Calculated properties

* Zr4BN2 (C2/m): r²SCAN calculated band-gap energy 0.0 eV
* Ti2GaN (P63/mmc), (10-11) surface: r2SCAN+rVV10 surface energy per unit area 2.3 J m-2
* rhombohedral Y3InO6(21-34) surface (R-3, #148): r2SCAN+rVV10 electron affinity χ from a semilocal functional 1.36 eV, semilocal ionization energy 5.56 eV
* Ta3Se4 (P63/m): r²SCAN density 9.38 g/cc, decomposition energy ΔE_d (compound minus competing phases) -5 meV/atom, E_coh 5.69 eV atom⁻¹, electronic density of states at the Fermi level N(E_F) 0.42 per eV per atom
* half-Heusler NbCoSn: r2SCAN+rVV10 mean atomic volume 17 Å³/atom; vs measured: volume = 17.53 Å³/atom (diffraction)
* rhombohedral MgIn2N2 (R-3m, #166), neutral point defect V_N: r2SCAN with the RPA's correction RPA-corrected nitrogen vacancy formation energy 0.90 eV
* τ-boride Zr2Co21B6: r²SCAN density 8.42 g/cc, decomposition energy ΔE_d (compound minus competing phases) 55 meV/atom, E_coh 5.30 eV atom⁻¹, electronic density of states at the Fermi level N(E_F) 0.97 per eV per atom
* trigonal Mo2SeS3 (P3m1, #156): HSE06+D3 E_form -0.9 eV atom⁻¹
* monoclinic BiInS3 (P21/m, #11), vanadium-for-indium substitution: the study of a defect in HSE06 (with r2SCAN+rVV10's lattice and size correction) HSE06 donor charge transition level below the conduction band minimum 1.85 eV, acceptor transition level of the defect above the valence band maximum (HSE06) 1.23 eV, deepest defect transition level measured from the nearer of the VBM and CBM (HSE06) 0.77 eV
* α-ThSi2-type LaGe2 (I41/amd), (105) surface: r²SCAN (remark: on (105), next to Ge and La) r2SCAN final-state (FS) energy of H2 split into neighbouring adsorbates 0.41 eV
* hexagonal ScI3 (P63/mmc, #194): HSE calculated band-gap energy 2.3 eV
* Cu2AlBSe4 (I-4), (102) surface, against: water: r2SCAN+rVV10 semilocal ionization energy 5.30 eV, electron affinity χ from a semilocal functional 3.44 eV
* tetragonal TiAg2 (P4/nmm, #129): r²SCAN calculated band-gap energy 0.0 eV
* monoclinic HgTeSe2 (C2/m, #12): r²SCAN r2SCAN electronic dielectric constant 17.57
* cubic LiRhAl2(311) surface (Fm-3m, #225): r²SCAN electron work function 3.9 eV
* rhombohedral Pt9Ag17As(0001) surface (R3m, #160): GGA-PBEsol surface energy per unit area 1.1 J m-2